Calculated properties

HSE06 hybrid DFT gives SrCaO2 (R-3m, rhombohedral) a calculated minimum direct band gap of 5.19 eV and a calculated band gap with SOC of 4.92 eV. r2SCAN meta-GGA gives a B interstitial in Fe5Co (Cmmm, orthorhombic) an interstitial boron binding energy of -0.92 eV, a change in cell volume induced by one extra boron atom of 8.6 Å^3 and a total magnetic moment of the cell with one extra B atom relative to the pristine cell of -1.32 Bohr magnetons. r2SCAN+rVV10 predicts that Cr5Se8 (C2/m) has a formation energy per atom of -0.78 eV per atom. r2SCAN meta-GGA predicts that LaAu2Si2 (I4/mmm, tetragonal) has a modulus of elasticity in shear of 55 GPa and an elastic modulus of 144 GPa. r2SCAN+rVV10 predicts that a (100)-oriented surface of Mg2HgTe3 (Imm2, orthorhombic) has a surface formation energy of 0.40 J/m². DFT-LDA predicts that Hf2ZrN2 (R-3m, rhombohedral) has a bulk modulus K of 223 GPa. r2SCAN meta-GGA predicts that La3AuSi3 (Imm2, orthorhombic) has a formation energy per atom of -0.84 eV per atom. r2SCAN+rVV10 gives YSc2O4 (Cmcm, orthorhombic) a volume of 11.8 Å^3/atom. r2SCAN meta-GGA predicts that Ag4Cd3Sn (Pmma) has a formation energy per atom of -0.01 eV per atom. the study of a defect (r2SCAN, against HSE06's band edges) gives a Ni interstitial in pyrochlore La2Hf2O7 a defect formation energy at mid-gap under the most favorable growth conditions of 2.67 eV and an energy to form the interstitial from its elemental reservoir at a mid-gap Fermi level of 2.67 eV. derived from HSE06, and from the study of doping limits (r2SCAN+rVV10, against HSE06's band edges) gives LaCuSe2 (P21/c) a doping-limit window width of 0.81 eV. r2SCAN meta-GGA predicts that NdNiB5O10 (P21/c, monoclinic) has a volume of 9.1 Å^3/atom. In the lab, it shows a volume of 9.06 Å³/atom (diffraction). r2SCAN meta-GGA gives a (001)-oriented surface of Li16Ta15NbO48 (Cm, monoclinic) a surface formation energy of 0.99 J/m². DFT (PBEsol) gives a (210)-oriented surface of Zr3Si (P42/n, tetragonal) a surface formation energy of 2.06 J/m². r2SCAN+rVV10 predicts that a (01-15)-oriented surface of Sr3(BO3)2 (R-3c, rhombohedral) has a surface formation energy of 0.96 J/m². r2SCAN meta-GGA predicts that a neutral Sr vacancy in Sr3Pd4As4 (Pmmm) (Sr-rich) has a defect formation energy of 4.06 eV.